{"formula": "NbMnFe", "sg": "Imma", "xc": "DFT-PBEsol", "lowest q = 0 optical phonon frequency ν_opt (minus sign if imaginary) [1/cm]": 84.92}
{"formula": "ordered PtAl0.25Ga0.75Ge", "sg": "P-43m", "case": "-2% strain applied along the [001] axis", "xc": "DFT (r2SCAN)", "density [g/cc]": 10.30, "mean NN distance [Å]": 2.566, "minimum first-shell coordination distance d_min of Al [Å]": 2.542, "largest Al–ligand distance in the first coordination shell [Å]": 2.542, "⟨ε⊥⟩ [%]": 0.867}
{"formula": "V4Pt", "sg": "R-3m", "xc": "DFT-PBEsol", "product of resistivity and electron mean free path along the c direction [10⁻¹⁶ Ω m²]": 7.589, "Poisson's ratio (Hill)": 0.327, "speed of sound (longitudinal, polycrystalline) [km s⁻¹]": 5.893, "transverse elastic wave velocity in the polycrystal [km s⁻¹]": 2.985, "Debye temperature from elastic constants [K]": 421.4}
{"formula": "TiRhAs", "sg": "P-62m", "xc": "DFT-PBEsol", "cell volume per atom [Å³ per atom]": 15, "measured": "TiRhAs (Pnma): volume 14.88 Å³/atom (diffraction)"}
{"formula": "LiGa2Ge", "sg": "P4/mmm", "xc": "DFT (r2SCAN)", "remark": "doubtful", "average electron speed at the Fermi level [10⁵ m/s]": 13.14}
{"formula": "ordered HgS0.75Te0.25", "sg": "R3m", "xc": "DFT-PBEsol", "remark": "without LO-TO splitting", "maximum zone-center phonon frequency (no LO-TO splitting) [1/cm]": 274}
{"formula": "TiTaAl2", "sg": "Cmmm", "xc": "DFT (LDA)", "DOS within ~0.2 eV of EF [states/eV per atom]": 0.636, "average electron speed at the Fermi level [10⁵ m/s]": 4.160}
{"formula": "AlSc2Hf", "sg": "P4/mmm", "xc": "DFT-PBEsol", "formation energy from the elements [eV per atom]": -0.2}
{"formula": "Ba2IrO4", "sg": "I4/mmm", "case": "+2.4% shear, axes [100] and [001]", "xc": "DFT (r2SCAN)", "DOS within ~0.2 eV of EF [states/eV per atom]": 0.505, "strain energy Es [meV atom⁻¹]": 1.197, "shear stress component [GPa]": 1.043}
{"formula": "WRu4Al3", "sg": "I4/mmm", "case": "-1.5% strain applied along the [100] axis", "xc": "hybrid DFT (HSE06)", "remark": "without LO-TO splitting", "maximum zone-center phonon frequency (no LO-TO splitting) [1/cm]": 384}
{"formula": "Zn2HgSTe2", "sg": "Imm2", "case": "fixed Cd2HgSTe2 cell", "xc": "GW (G₀W₀@HSE06)", "calculated VBM–CBM gap [eV]": 1.0}
{"formula": "InGa2BSb3P", "sg": "Cm", "case": "under biaxial strain of +2% in the (010) plane, other dimensions fixed", "xc": "DFT (r2SCAN)", "mean NN distance [Å]": 2.396, "minimum first-shell coordination distance d_min of In [Å]": 2.581, "largest In–ligand distance in the first coordination shell [Å]": 2.778}
{"formula": "In4N3Sb", "sg": "Pmm2", "xc": "hybrid DFT (HSE06)", "formation energy from the elements [eV per atom]": 0.2}
{"formula": "ordered In0.5Al0.5P", "sg": "I-42d", "case": "(001) plane strained biaxially by +1.5%", "xc": "GFN1-xTB (tight binding)", "lowest q = 0 optical phonon frequency ν_opt (minus sign if imaginary) [1/cm]": 72.13}
{"formula": "ordered ZnS0.25Se0.25Te0.5", "sg": "Cm", "case": "-3% strain applied along the [010] axis", "xc": "DFT (LDA)", "cell volume per atom [Å³ per atom]": 23}
{"formula": "MgSrCu2", "sg": "P6_3/mmc", "xc": "hybrid DFT (HSE06)", "DOS within ~0.2 eV of EF [states/eV per atom]": 0.377}
{"formula": "Ta2W3Mo4", "sg": "P-3m1", "xc": "AM05", "formation energy from the elements [eV per atom]": -0.1}
{"formula": "ordered In0.75Ga0.25P0.25As0.75", "sg": "R3m", "xc": "GFN1-xTB (tight binding)", "cell volume per atom [Å³ per atom]": 26}
{"formula": "wurtzite BAs", "sg": "P63mc", "case": "at 16 GPa", "xc": "WC", "calculated VBM–CBM gap [eV]": 0.8, "measured": "BAs (cubic (zinc blende), F-43m) at ambient pressure: band gap 1.82 eV (single crystal, 300 K, UV-visible absorption)"}
{"formula": "WCo3Al2", "sg": "P4/mmm", "case": "(001) plane strained biaxially by +0.75%", "xc": "PET-OMat-S (machine-learned potential)", "remark": "without LO-TO splitting", "maximum zone-center phonon frequency (no LO-TO splitting) [1/cm]": 374}
{"formula": "ordered BaTe0.25Se0.75", "sg": "R-3m", "xc": "DFT-PBEsol", "εs": 14}
{"formula": "Ti3N2", "sg": "R-3m", "case": "fixed Hf3N2 cell", "xc": "DFT (LDA)", "DOS within ~0.2 eV of EF [states/eV per atom]": 0.645}
{"formula": "BaInBi", "sg": "P3m1", "xc": "DFT-PBEsol", "remark": "doubtful", "εs": 38}
{"formula": "NbWTiC3", "sg": "Cm", "xc": "hybrid DFT (HSE06)", "DOS within ~0.2 eV of EF [states/eV per atom]": 0.483}